DFT results

## TaPb2ScO6 in Amm2, +2.4% biaxial strain parallel to (010)
PBEsol results
remark: without LO-TO splitting
highest phonon wavenumber at q = 0 (without LO–TO splitting): 690 cm-1
experimental value: unstrained TaPb2ScO6 (Fm-3m): highest zone-centre phonon 830 cm⁻¹ (Raman scattering)

## AlHf4N3 in P6_3/mmc
r2SCAN results
heat of formation: -1.54 eV per atom

## IrCo2 in I4/mmm
PBE results
magnetic moment: 0.00 μB per atom

## Hf3S4Se2 in P-3m1, +1% biaxial strain parallel to (0001)
SevenNet-0+D3(BJ) (machine-learned potential) results
E_strained − E_unstrained: 2.023 meV per atom
average in-plane stress (σ_xx + σ_yy)/2 (tensile > 0): 1.445 GPa

## Mg4SSe3 in Pm
LDA results
remark: doubtful: it includes the strain energy of another functional's geometry
heat of formation: -1.30 eV per atom

## W2CAl in R-3m
PBEsol results
electronic density of states near the Fermi level (within about 0.2 eV): 0.713 states/eV per atom
mean Fermi speed: 3.629 10⁵ m/s

## In3ScN4 in Cm, cell parameters taken from In3GaN4
HSE06 results
theoretical band gap E_g: 2.00 eV

## cubic hafnium oxide
GW (G₀W₀@LDA) results
theoretical band gap E_g: 5.55 eV
experimental value: HfO2 (P21/c): band gap 5.9 eV